First-principles data

As measured, unstrained NiAl (CsCl structure, Pm-3m) has a band gap of 0 eV (metallic, no gap). According to HSE06, B2 nickel monoaluminide in Pm3̄m (uniaxial [110] strain of -2%) has a calculated band gap Eg of 0.00 eV. According to HSE06, MgCdZnTe2Se in C2 has a bulk modulus B0 of 44 GPa. According to CAM-B3LYP+SOC, Y2Sc2AlN5 in R3m (remark: without LO-TO splitting) has an ω_max(Γ) of 714 cm⁻¹. According to PET-OMat-S (machine-learned potential), BaSrZn₄In₂Ga₂ in Amm2 has a bulk modulus B0 of 43 GPa. At the rVV10 level, YHBrI in P6₃mc (uniaxial [0001] strain of -2%) shows a lowest optical-branch frequency at the BZ center (negative for an imaginary mode) of 22.34 cm⁻¹. At the HSE06 level, LaNi₄Zn₂ in I4/mmm shows an electronic density of states near the Fermi level (within about 0.2 eV) of 0.426 states/eV per atom. According to HSE06, Co3PtN in Pm-3m (+1% biaxial strain in the (001) plane) has a calculated band gap Eg of 0.00 eV. In the lab, unstrained CaF2 (Fm-3m) shows a smallest direct gap of 12.1 eV (far-UV reflectance). According to HSEsol, calcium fluoride in Fm3̄m (shear strain of +1.12% between the [001] and [110] directions) has a calculated direct band gap of 9.567 eV. According to PET-OMat-S (machine-learned potential), Zn₂GeSiN₄ in I4̄ has a lowest optical-branch frequency at the BZ center (negative for an imaginary mode) of 169.5 cm⁻¹. According to r2SCAN, Ag2CdGeSe3S in Cm has a directionally averaged hole effective mass (harmonic mean) of 0.215 m0, a highest phonon frequency at q = 0 for the cell used in the calculation of 346.8 cm⁻¹ and an enthalpy of mixing ΔH_mix from the I4̄2m end members Ag₂CdGeS₄ and Ag₂CdGeSe₄ of 1.494 meV/atom. At the GLLB-SC level, magnesium ditelluride in Pnnm shows a calculated band gap Eg of 1.50 eV. According to GLLB-SC, Mg₂HfZrN₄ in P2/m (biaxial ε∥ = +2.4%, (010) plane) has a calculated band gap Eg of 2.52 eV. According to r2SCAN, NaBaHgBi in F4̄3m has a ρ_calc of 7.019 g cm⁻³, a mean nearest-neighbour distance of 3.525 Å, a lattice parameter a of 8.140 Å and a mean bond length between the Na site and its 8 nearest neighbours of 3.525 Å. When unstrained MgCu2SiS4 (Pmn21) is measured, the band gap is 3.2 eV (powder, UV/Vis/NIR diffuse reflectance). At the HSE06 level, MgCu2SiS4 in I-42m (+2.25% biaxial strain in the (001) plane) shows a calculated direct band gap of 2.857 eV. According to r2SCAN, Y₃Zn₂Si in P4/mmm has a lowest optical-branch frequency at the BZ center (negative for an imaginary mode) of 68.14 cm⁻¹. Experiment gives CdIn2O4 (Fd-3m) a volume of 13.75 Å³/atom (diffraction). At the LDA level, spinel cadmium indate in Fd3̄m shows a volume of 13.5 Å3/atom.